Simulation summary

[HSE06@PBE] YAl2N3 in Cmc2_1, no. 36, (110)-oriented surface, 15.0 Å thin film: calculated band gap = 3.17 eV
[LDA] TiCoCu2 in Pmmm, (110) surface, 4.3 Å film: calculated band gap = 0.00 eV
[PBEsol] PtPd3Si2Ge2 in Cmc2_1, no. 36: calculated band gap = 0.00 eV
[HSE06] TlGaPAs in R3m, no. 160, (11-20)-oriented surface, 8.3 Å thin film: calculated band gap = 1.47 eV
[PBEsol] silica in Pna2_1, no. 33: calculated band gap = 5.69 eV [expt.: SiO2 (quartz, P3121): band gap = 9.0 eV (approximate)]
[GLLB-SC] HfZrS4 in C2/m, no. 12: calculated band gap = 1.68 eV
[PBEsol] In6P4SbAs in C222, no. 21 (remark: doubtful: the gap is so narrow that the bands may be crossed or inverted): calculated band gap = 0.04 eV
[r²SCANh] In3AlGa2N6 in P31m: calculated band gap = 1.76 eV
[PBE+D3(BJ)] CaGeSi in R3m, no. 160: calculated band gap = 0.00 eV
[LDA] thorium diantimonide, (100) slab, ca. 9 Å thick, outermost antimony exchanged for bismuth: calculated band gap = 0.00 eV
[LDA] HfZrC2 in P4/mmm, no. 123, (110)-oriented surface, 11.5 Å thin film: calculated band gap = 0.00 eV
[HSE06@PBE] zincospiroffite (Zn2Te3O8), (001)-oriented surface, 11.5 Å thin film: calculated band gap = 4.81 eV [expt.: bulk Zn2Te3O8 (C2/c): band gap = 3.75 eV (single crystal, optical absorption)]
[r2SCAN] aluminum antimonide in F-43m, no. 216, (110)-oriented surface, 6.5 Å thin film: calculated band gap = 0.29 eV [expt.: bulk AlSb (cubic, F-43m): band gap = 1.62 eV (298 K)]
[r2SCAN] PdNi3Si4 in P21/m, (010) surface, 3.4 Å film: calculated band gap = 0.00 eV
[HSE06] Al2SbP in R3m, no. 160, (11-20)-oriented surface, 4.1 Å thin film: calculated band gap = 2.55 eV
[rev-vdW-DF2] Mo2S3Se in Cm, no. 8, free-standing 2D crystal, 1-layer: calculated band gap = 1.67 eV [expt.: Mo2S3Se (alloy, P63/mmc): optical gap = 1.79 eV (1 layer, photoluminescence)]
[PBEsol] Ta3CN2 in Cm, no. 8, (010)-oriented surface, 4.4 Å thin film: calculated band gap = 0.00 eV
[HSEsol] SnGeSi in C2/m, no. 12, (100)-oriented surface, 12.4 Å thick hydrogen-passivated film: calculated band gap = 1.05 eV
[PBE] RbLaO2 in R-3m, no. 166, (11-20)-oriented surface, 7.5 Å thin film: calculated band gap = 2.06 eV
[HSE06@PBE] SnSiGe2 in I-42d, no. 122, (110)-oriented surface, 8.2 Å thick hydrogen-passivated film: calculated band gap = 1.70 eV
[AM05] HfZr3O8 in Immm, no. 71: calculated band gap = 3.43 eV
[optB86b-vdW] InBiGaAlSb4 in I-4, no. 82: calculated band gap = 0.00 eV
[HSE06@PBE] barium metatantalate in Pbam, no. 55, (100)-oriented surface, 9.1 Å thin film: calculated band gap = 4.68 eV [expt.: bulk BaTa2O6 (orthorhombic): band gap = 4.1 eV]
[HSE06] BaZrPCl, free-standing 2D crystal: calculated band gap = 0.68 eV